DFT results

cubic Na₃Sb (space group Fm-3m, No. 225), -1% [001] uniaxial strain | HSE | atomic volume 25.9 Å³/atom [experiment: unstrained Na3Sb (P63/mmc): volume 29.48 Å³/atom (diffraction)]
Sc2GeTe (space group R3m) | HSEsol (remark: doubtful: it includes the strain energy of another functional's geometry) | energy per atom referenced to the P63/mmc structure 100.5 meV/atom
BaTl₂Te₄ (space group P4/nbm, No. 125) | PET-OMAD-S (machine-learned potential) | formation energy from the elements -0.54 eV/atom
CaCu₂GeS₄ (space group I222, No. 23) | PBEsol+D3(BJ) (remark: doubtful: it includes the strain energy of another functional's geometry) | formation energy from the elements -0.83 eV/atom
VMnAl₂ (space group F-43m, No. 216) | PET-OMat-S (machine-learned potential) | frequency of the lowest Γ-point optical mode (negative values denote imaginary frequencies) 193.6 cm-1
MgHf₃N (space group Pm-3m, No. 221) | LDA | formation energy from the elements -0.84 eV/atom
Ti₃TaN (space group Pm-3m, No. 221) | GGA-PBEsol | Voigt-Reuss-Hill Poisson ratio ν_VRH 0.282 | vL (polycrystal) 6.365 km/s | polycrystalline transverse sound velocity 3.505 km/s | Debye temperature from elastic constants 481.8 K
Cd2Si2P3Sb (space group C2) | r²SCAN (remark: doubtful) | static dielectric constant ε0 13.5
Si2I (space group R-3m) | r²SCAN+rVV10 | crystal density 3.790 g cm⁻³ | average nearest-neighbor distance 2.400 Å | length of lattice vector a 3.932 Å | unit-cell parameter c 35.94 Å | mean first-shell distance at the I site 2.458 Å
CdTiSeO₆ (space group P312, No. 149) | B3LYP (remark: without LO-TO splitting) | highest-frequency Γ mode without LO–TO splitting 702 cm-1
K₂PbSeSO₈ (space group R3m, No. 160) | LDA | calculated band gap 3.76 eV
CoIr₃Ni (space group Cm, No. 8) | r²SCAN | atomic volume 12.9 Å³/atom
ScIrGa2 (space group Cmcm), at 1.5 GPa | GGA-PBEsol (remark: without LO-TO splitting) | highest-frequency Γ mode without LO–TO splitting 240 cm-1
V2MoO8 (space group Cmm2), +1% biaxial strain in the (001) plane | HSE12 | calculated minimum direct band gap 2.975 eV
K3O4F (space group I4/mmm) | GGA-PBEsol (remark: without LO-TO splitting) | highest-frequency Γ mode without LO–TO splitting 1206 cm-1
BaMg₂S₃ (space group P-3m1, No. 164) | HLE17 | harmonic average of the effective mass of holes over crystal directions 0.646 mₑ
HfTiSe2Te2 (space group P2/m), -1% uniaxial strain along [010] | LDA | atomic volume 23.9 Å³/atom
ScZn3 (space group Fm-3m) | r²SCAN | length of lattice vector a 6.302 Å | crystal density 6.398 g cm⁻³ | average nearest-neighbor distance 2.729 Å
rocksalt CdS, (001) plane strained biaxially by +1% | evGW@r²SCAN | calculated band gap 1.25 eV [experiment: unstrained CdS (wurtzite, zincblende): band gap 2.42 eV (300 K, direct)]
InGa₂B₂As₅ (space group R3m, No. 160), at a pressure of 1.5 GPa | HSE | calculated band gap 0.25 eV
Ge2STe (space group Pmn21) | DSH | calculated minimum direct band gap 1.119 eV
Pb₂ZnSSe₂ (space group P-3m1, No. 164) | LDA | formation energy from the elements -0.48 eV/atom
AuPdSn (space group P4/nmm, No. 129) | r²SCAN+SOC | DOS near EF (about ±0.2 eV) 0.441 states/eV per atom
LuCaPO (space group R-3m, No. 166) | HSE12 | calculated band gap 2.70 eV
Cs₂MoF₅ (space group P4/mmm, No. 123), (001) plane strained biaxially by -0.75% | HSE (remark: not the ground state) | length of lattice vector a 6.705 Å | unit-cell parameter c 4.173 Å | crystal density 4.042 g cm⁻³ | average nearest-neighbor distance 2.325 Å | minimum first-shell distance around F 2.033 Å | longest F bond length in the first coordination shell 2.087 Å
AlIn₃AsSb₃ (space group Pmm2, No. 25) | PET-OMAD-S (machine-learned potential) | frequency of the lowest Γ-point optical mode (negative values denote imaginary frequencies) 33.78 cm-1
Mo₃PdSe₈ (space group R-3, No. 148) | SevenNet-l3i5 (machine-learned potential) | polycrystalline transverse sound velocity 2.178 km/s | Debye temperature from elastic constants 268.3 K
Ag₂TiS₃ (space group Cmc2₁, No. 36) | r²SCAN | bulk modulus B 45 GPa
Si5C3Ge2 (space group Imm2) | GGA-PBEsol | length of lattice vector a 3.108 Å | length of lattice vector b 18.45 Å | unit-cell parameter c 4.636 Å | crystal density 4.019 g cm⁻³ | average nearest-neighbor distance 1.997 Å | mean Ge–neighbor distance (4 nearest neighbors) 2.411 Å
K2MgZnF6 (space group Fm-3m) | MS0 (remark: doubtful: it includes the strain energy of another functional's geometry) | KZnF₃–KMgF₃ mixing energy (Pm-3m endmembers as reference) 1.056 meV/atom
MgGeO₃ (space group C2/m, No. 12), with the lattice vectors of MgSiO₃ | r²SCAN+rVV10 | calculated band gap 3.96 eV [experiment: unstrained MgGeO3 (Pbca): optical gap 5.68 eV (polycrystal, 295 K, diffuse reflectance)]
RbK₄AgO₂Te (space group P4/mmm, No. 123) | AM05 (remark: doubtful) | harmonic average of the effective mass of holes over crystal directions 2.076 mₑ